DFT results

compound & symmetry & case & experiment & method & remark & result \\
\hline
Al3 Ni1 Pt1 Rh1 & P4mm, No. 99 & - & - & r²SCAN & - & basal-plane ρe-ph at 300 K 12.97 μΩ-cm; c-axis ρe-ph at 300 K 12.98 μΩ-cm; e-ph coupling constant 0.476; electron mean free path λ (300 K) 16.05 nm \\
delafossite CuAlO2 & R-3m & at 6 GPa & CuAlO2 (R-3m): bulk modulus 200 GPa (high-pressure X-ray diffraction) & PET-OMAD-S (machine-learned potential) & - & incompressibility 204 GPa \\
Ca2 O1 S1 & P4/mmm, No. 123 & - & - & PBEsol & - & calculated bandgap 2.18 eV \\
L12 NbRh3 & - & - & - & PBEsol & - & mean density of states in a window of roughly ±0.2 eV centred on EF 0.551 states/eV per atom; average electron speed at the Fermi level 5.359 10⁵ m/s; intraband plasma frequency ωp (isotropic average) 5.687 eV; bulk resistivity × MFP, directional mean 9.385 10⁻¹⁶ Ω m² \\
ordered Al0.25Sc0.25In0.5N & R-3m, No. 166 & - & - & PET-OMAD-S (machine-learned potential) & - & incompressibility 200 GPa \\
As1 Mg1 Na1 & P4/nmm, No. 129 & - & - & HSE06@PBE & - & calculated Eg (direct) 1.765 eV \\
NaCl-type SnSb & - & - & - & PBEsol & without LO-TO splitting & highest phonon wavenumber at q = 0 (without LO–TO splitting) 87 1/cm \\
Al1 B1 N2 & Cm, No. 8 & +0.5% biaxial strain in the (001) plane & - & HSE06@PBE & - & calculated Eg (direct) 4.784 eV \\
Al1 Sb1 & - & at 2 GPa & Al1 Sb1 (F-43m) at ambient pressure: density 4.26 g/cm³ (300 K); Al1 Sb1 (zincblende, F-43m) at ambient pressure: a = 6.136 Å (298 K) & PBEsol & - & a-axis lattice constant 6.098 Å; volumetric mass density 4.357 g/cm³; mean distance to the closest neighbouring atom 2.641 Å; shortest Sb nearest-neighbour distance 2.641 Å; longest Sb bond length in the first coordination shell 2.641 Å; ΔV/V0 -3.379 % \\
wurtzite BN & - & +2% biaxial strain in the (10-10) plane & unstrained BN (F-43m): volume 5.91 Å³/atom (diffraction) & PBEsol & - & mean atomic volume 6.1 Å^3/atom \\
Ca1 Pt5 & P6/mmm, No. 191 & - & - & PW91 & - & mean density of states in a window of roughly ±0.2 eV centred on EF 0.609 states/eV per atom \\
C1 Ga2 S1 & P63/mmc, No. 194 & - & - & PBE & doubtful: it includes the strain energy of another functional's geometry & ΔHf 0.33 eV atom⁻¹ \\
Se1 Zn1 & - & +2.4% biaxial strain in the (001) plane & unstrained Se1 Zn1 (F-43m): band gap 2.7 eV (bulk) & TASK & - & calculated Eg (direct) 2.708 eV \\
B1 In1 N2 & I-42d, No. 122 & - & - & PET-OMAD-S (machine-learned potential) & - & stiffness matrix element C44 168.3 GPa; VRH Poisson's ratio 0.270; longitudinal wave velocity of the polycrystalline aggregate 7.564 km s⁻¹; transverse wave speed cT in a polycrystalline solid 4.247 km s⁻¹; elastic Debye temperature θD 663.1 K \\
antiperovskite La3AlN & Pm-3m, No. 221 & - & - & r²SCAN & - & electrical resistivity at 300 K 41.1 μΩ-cm \\
C1 Ta1 V1 & P3m1, No. 156 & - & - & PET-OMat-S (machine-learned potential) & - & lowest optical-branch frequency at the BZ center (negative for an imaginary mode) 171.2 1/cm \\